Calculations on IrSn4 (P3121) with PBEsol yield an electronic density of states near the Fermi level (within about 0.4 eV) of 0.286 states/eV per atom, an arithmetic mean of the Voigt and Reuss shear moduli of 43.57 GPa, an aggregate Young's modulus Y (VRH) of 112.8 GPa, a c11 of 139.7 GPa, a c12 of 64.87 GPa and a c13 of 61.69 GPa. With PBEsol+SOC, we obtain for HfTiCoIn (P4mm) a net magnetization of 0.07 μB per atom. Calculations on Al6N5As (R3) ((0001) biaxial strain, ε = +0.5%) with TASK yield a harmonic average of the effective mass of holes over crystal directions of 0.891 m_0. With r2SCAN, we obtain for FePtP6 (C2/m) a heat of formation of -0.51 eV/atom. Calculations on C3H3ClN2O3 (P21/m) with r2SCAN+D3(BJ) yield a density ρ of 1.855 g/cm3, an average nearest-neighbor distance of 1.257 Å, a unit-cell parameter a of 6.680 Å, a lattice parameter b of 6.083 Å, a unit-cell parameter c of 6.904 Å and a lattice angle β of the conventional cell of 106.1 degrees. Calculations on tin monocarbide (SnC) (P-4m2) with PBEsol yield a volume of 16.9 Å³ per atom. With r2SCAN, we obtain for IrSnTe (P21/c) an electron effective mass of 0.55 m_0. Calculations on CsHBr2 (I4/mcm) (+0.75% shear strain between [110] and [001]) with DD-r2SCANH yield a theoretical band-gap energy of 7.34 eV. With r2SCAN+rVV10, we obtain for VSn2PtSe8 (P-3m1) a volume of 23.7 Å³ per atom. With vdW-DF-C09, we obtain for BaTaO2 (C2/m) an electronic density of states near the Fermi level (within about 0.2 eV) of 0.719 states/eV per atom and an average electron speed at the Fermi level of 3.433 10⁵ m/s. With WC, we obtain for CaCu4In (F-43m) (at a pressure of 2 GPa) a theoretical band-gap energy of 0.00 eV. With HSE06, we obtain for Ag2Li2TiS4 (I-42m) a heat of formation of -1.01 eV/atom. With DD-r2SCANH, we obtain for barium hexafluoronickelate(IV) (BaNiF6) (R-3m) ((0001) biaxial strain, ε = +4.5%) a theoretical band-gap energy of 6.23 eV. With WC, we obtain for LiAg3 (Pm-3m) (keeping the PtAg3 lattice) an electronic density of states near the Fermi level (within about 0.2 eV) of 0.277 states/eV per atom and an average electron speed at the Fermi level of 9.760 10⁵ m/s. With r2SCAN, we obtain for HfZrPt2Pd4 (P4/mmm) (remark: doubtful: the average over energy may be far from the value at the Fermi level itself, and can even change the other way) an electronic density of states near the Fermi level (within about 0.2 eV) of 0.252 states/eV per atom. Calculations on Ga2AlSbSe3 (Cm) with HSE06 yield a density ρ of 4.559 g/cm3, an average nearest-neighbor distance of 2.420 Å, a unit-cell parameter a of 13.69 Å, a lattice parameter b of 4.006 Å, a unit-cell parameter c of 7.063 Å and a lattice angle β of the conventional cell of 99.19 degrees. With r2SCAN, we obtain for ordered In0.8Al0.2P (I-4m2) a unit-cell parameter a of 4.109 Å, a unit-cell parameter c of 29.11 Å, a density ρ of 4.333 g/cm3 and an average nearest-neighbor distance of 2.503 Å. Calculations on CaAgBi (P4/nmm) with WC yield a volume of 26.1 Å³ per atom. Calculations on KHSe (P21/m) with BEEF-vdW (remark: doubtful: it relaxed to a cell whose proportions differ from the given one's by over 8%) yield a theoretical band-gap energy of 2.74 eV. With SevenNet-l3i5 (machine-learned potential), we obtain for CoPdAu2Sn4 (C2/m) an arithmetic mean of the Voigt and Reuss shear moduli of 19.92 GPa, an aggregate Young's modulus Y (VRH) of 55.63 GPa, a ν_VRH of 0.397, a polycrystalline P-wave velocity of 3.380 km/s, a transverse elastic wave velocity in the polycrystal of 1.399 km/s and an elastic Debye temperature θD of 170.6 K. With PET-OMat-S (machine-learned potential), we obtain for Heusler ZrRh2Sn (Fm-3m) a heat of formation of -0.73 eV/atom. Calculations on Ag2GeS3 (Cc) with PBEsol yield a volume of 21.5 Å³ per atom. As measured, Ag2GeS3 (Cmc21) has a volume of 22.06 Å³/atom (diffraction). Calculations on NbW3Se7Te (P3m1) with HSE06+D3(BJ) (remark: doubtful: it includes the strain energy of another functional's geometry) yield a heat of formation of -0.61 eV/atom. With HSE06+D3(BJ), we obtain for CaAsS3 (R-3) (keeping the CaPS3 lattice) a theoretical band-gap energy of 2.99 eV. Calculations on CoNiAs (P-62m) with LDA (remark: doubtful: it includes the strain energy of another functional's geometry) yield a heat of formation of -0.19 eV/atom. With SevenNet-l3i5 (machine-learned potential), we obtain for Cu2CdGeTe4 (I-4) a heat of formation of -0.19 eV/atom. Calculations on RuGe (C2/m) with PBEsol yield a shortest Ru–X distance (X in the first shell) of 2.470 Å and a longest Ru bond length in the first coordination shell of 3.022 Å. Calculations on V4Fe5Ge (P4/mmm) with PET-OMat-S (machine-learned potential) yield a volume of 11.9 Å³ per atom. With LDA, we obtain for Ga6AlBN4As4 (P1) (remark: doubtful: it includes the strain energy of another functional's geometry) a heat of formation of -0.39 eV/atom. With r2SCAN, we obtain for TiRhCoGe (R3m) ((0001) biaxial strain, ε = -1.6%) a net magnetization of 0.00 μB per atom. Calculations on C10H10Br2N2Pd (C2/m) ((100) biaxial strain, ε = -3%) with rVV10 (remark: doubtful) yield an electron effective mass of 1.91 m_0. With r2SCAN, we obtain for Ag7AuGa2Sb (Cm) an electronic density of states near the Fermi level (within about 0.4 eV) of 0.294 states/eV per atom.